PBE+D3(BJ) gives zinc-blende InP a theoretical smallest direct gap of 0.689 eV. In experiments on InP (F-43m), the band gap is 1.29 eV (298 K).

HSEsol predicts that a (0001) slab of geikielite (TiMgO3) [R-3] (4.6 Å thick film) has a theoretical smallest direct gap of 5.102 eV. Measurements on bulk TiMgO3 (geikielite, R-3) find a band gap of 3.7 eV.

r²SCAN+D3(BJ) gives BiSbTe3 [P2/m] a theoretical smallest direct gap of 0.475 eV.

HSE06 gives alpha-quartz GeO2 [P3221] a theoretical smallest direct gap of 4.972 eV. Experiment gives GeO2 (P3221) a band gap of 6.6 eV (hexagonal, quartz type).

PBE0@PBE predicts that the (101) tetragonal TlSe surface (5.4 Å thick film) has a theoretical smallest direct gap of 2.192 eV. Experiment gives bulk TlSe (I4/mcm) a smallest direct gap of 0.99 eV (in the basal plane, polarised optical measurement).

rev-vdW-DF2 gives the (110) chalcopyrite GaAgS2 surface [I-42d] (12.0 Å thick film) a theoretical smallest direct gap of 1.605 eV. In the lab, bulk GaAgS2 (I-42d) shows a band gap of 2.62 eV (298 K).

r²SCAN gives a (10-10) slab of InN (ca. 12 Å thick) a theoretical smallest direct gap of 0.368 eV.

PBEsol predicts that the (100) BaSeS3 surface [P2_1/m] (10.9 Å thick film) has a theoretical smallest direct gap of 1.121 eV.